First-principles data

CeCo2Al8 in Pbam was studied in r2SCAN, where its partial DOS of Ce 5d states at EF per eV and Ce atom equals 0.49, its partial DOS of Ce 4f states at EF per eV and Ce atom equals 0.94, its partial DOS of Co 3d states at EF per eV and Co atom equals 0.55 and its partial DOS of Al 3p states at EF per eV and Al atom equals 0.16.
scandium titanium selenide (ScTiSe3) in C2/m, no. 12 was studied in HSE06, where its calculated lowest direct bandgap equals 1.29 eV.
Within r2SCAN, cesium lutetium telluride (CsLuTe2) in P63/mmc, no. 194 is found to have a r2SCAN-calculated gap in the absence of spin-orbit effects of 1.62 eV.
K2SrPaS4 in P2/m was studied in r2SCAN+rVV10, where its Nv at 300 K equals 6.2e+20 cm^-3, its spacing between the uppermost valence band and the next one of like spin equals 2.18 eV and its energy separation between the spin-up and spin-down valence-band maxima equals 2.05 eV.
Within r2SCAN, PbPu2O6 in C2/m is found to have an atomic volume of 17.5 Å^3/atom.
Within r2SCAN, monoclinic cesium hydrogen sulfate is found to have an atomic volume of 16.4 Å^3/atom. In the lab, it shows a volume of 16.34 Å³/atom (diffraction).
intermetallic La3Pd2In3 in C2/m, no. 12 was studied in r2SCAN, where its intraband plasma frequency equals 2.34 eV, its rms electron group velocity at EF equals 3.08 ×10⁵ m/s, its product of electrical resistivity ρ and carrier mean free path λ equals 30.2 ×10⁻¹⁶ Ω m², its smallest principal plasma frequency equals 1.99 eV, its largest principal value of ωp equals 2.55 eV and its resistivity–mean free path product along the best axis equals 26.5 ×10⁻¹⁶ Ω m².
LaGdCu2O2Te2 in P4mm, no. 99 was studied in HSE06, where its calculated lowest direct bandgap equals 2.13 eV and its calculated E_gap with SO coupling equals 1.93 eV.